Computed values

We ran DFT-PBEsol on CdFeOS [R3m, No. 160] and found that its lattice constant a is 3.282 Å, its lattice constant c is 17.92 Å, its density is 6.446 g/cm³, its mean distance to the nearest neighbour is 2.299 Å, its shortest distance from Fe to its first shell of neighbours is 2.237 Å and its longest distance from Fe to its first shell of neighbours is 2.364 Å. We ran DFT-PBE on ordered Mo5Ge1.5Si1.5 [Fmm2, No. 42] and found that its density of states within about 0.4 eV of the Fermi level is 0.700 states/eV per atom. When CrMnO4 [Cmmm] (at 5 GPa) is calculated with DFT-PBEsol, the volume is 9.0 Å³/atom. Experiment gives CrMnO4 (Cmcm) at ambient pressure a volume of 12.84 Å³/atom (298 K, diffraction). When Pd2Si [P6_3/mmc, No. 194] is calculated with PET-MAD-S 1.6 (machine-learned potential), the volume is 14.1 Å³/atom. In experiments on Pd2Si (P-62m), the volume is 13.94 Å³/atom (diffraction).